Zr2NbSiO8 (No. 115) by PBE -> ρ 5.463 g/cm^3, mean NN distance 1.981 Å, lattice parameter along the a axis 3.510 Å, cell length c 10.64 Å, mean Si-site bond distance (CN = 4) 1.927 Å
Li4AgF5 (I4/mmm) by PBE -> ρ 3.454 g/cm^3, mean NN distance 1.965 Å, lattice parameter along the a axis 3.185 Å, cell length c 21.86 Å, mean F-site bond distance (CN = 6) 2.230 Å
NbSeTe (No. 187) by PBE+D3(BJ) -> ρ 7.138 g/cm^3, mean NN distance 2.695 Å, lattice parameter along the a axis 3.498 Å, cell length c 13.15 Å, mean Nb-site bond distance (CN = 6) 2.695 Å
GeSb2S4 (No. 166) by r²SCAN -> ρ 4.500 g/cm^3, mean NN distance 2.525 Å, lattice parameter along the a axis 3.460 Å, cell length c 47.45 Å, mean S-site bond distance (CN = 6) 2.970 Å
CoSc3C4 (No. 71) by PBE -> ρ 4.521 g/cm^3, mean NN distance 1.873 Å, lattice parameter along the a axis 3.431 Å, b 4.332 Å, cell length c 11.96 Å, mean Co-site bond distance (CN = 4) 2.060 Å; vs lab value: a = 3.395, b = 4.373, c = 11.993 Å (orthorhombic high-temperature phase, powder X-ray diffraction, on the paper's own axes)
Cr2NbHf2C5 (No. 160), AFM stacking of FM (10-10) layers by PBE -> ρ 9.535 g/cm^3, mean NN distance 2.175 Å
Li4CoF7 (F-43m), -0.75% biaxial strain in the (001) plane by PBE -> ρ 2.500 g/cm^3
GaAuCl4 (No. 12) by PBE+D3(BJ) -> ρ 4.823 g/cm^3, mean NN distance 2.440 Å, lattice parameter along the a axis 11.66 Å, b 3.555 Å, cell length c 6.959 Å, mean Au-site bond distance (CN = 6) 2.774 Å
In4P2BiSb (No. 160) by r²SCAN -> ρ 5.705 g/cm^3, mean NN distance 2.643 Å, lattice parameter along the a axis 4.429 Å, cell length c 43.80 Å, mean Bi-site bond distance (CN = 4) 2.854 Å
Zn3SeTe2 (No. 139) by PBEsol -> ρ 6.852 g/cm^3, mean NN distance 2.679 Å, lattice parameter along the a axis 3.917 Å, cell length c 16.75 Å, mean Zn-site bond distance (CN = 6) 2.779 Å
cubic TaBiBa2O6, uniaxially strained by +2% along [001] by PBE -> ρ 7.640 g/cm^3, mean NN distance 2.249 Å, minimum first-shell coordination distance d_min of O 1.997 Å, largest O–ligand distance in the first coordination shell 2.028 Å, average transverse strain -0.406 %
Ni3Pt2RuSi3 (No. 38) by PBEsol -> ρ 11.29 g/cm^3, mean NN distance 2.315 Å, lattice parameter along the a axis 3.582 Å, b 9.996 Å, cell length c 6.173 Å, mean Pt-site bond distance (CN = 15) 2.790 Å
TiF (No. 186), pressure: 10 GPa by LDA -> ρ 5.067 g/cm^3, mean NN distance 2.029 Å, minimum nearest-neighbour distance for Ti 2.029 Å
β-Zr by PBEsol -> ρ 6.949 g/cm^3, mean NN distance 3.048 Å, lattice parameter along the a axis 3.520 Å, mean Zr-site bond distance (CN = 8) 3.048 Å; vs lab value: density 6.45 g/cm³ (β, high-temperature phase, first solid formed on freezing), a = 3.62 Å (β, bcc)
NbTaHf2C4 (No. 74), Imma-ordered, unlike-pair fraction 46% by PBEsol -> ρ 12.22 g/cm^3, mean NN distance 2.245 Å, lattice parameter along the a axis 6.391 Å, b 6.391 Å, cell length c 9.038 Å
C (Fd-3m), -1% uniaxial strain along [001] by PBE -> ρ 3.533 g/cm^3, mean NN distance 1.542 Å, minimum first-shell coordination distance d_min of C 1.542 Å, largest C–ligand distance in the first coordination shell 1.542 Å, average transverse strain 0.111 %; vs lab value: unstrained C (diamond, Fd-3m): density 3.51 g/cm³ (type IIa)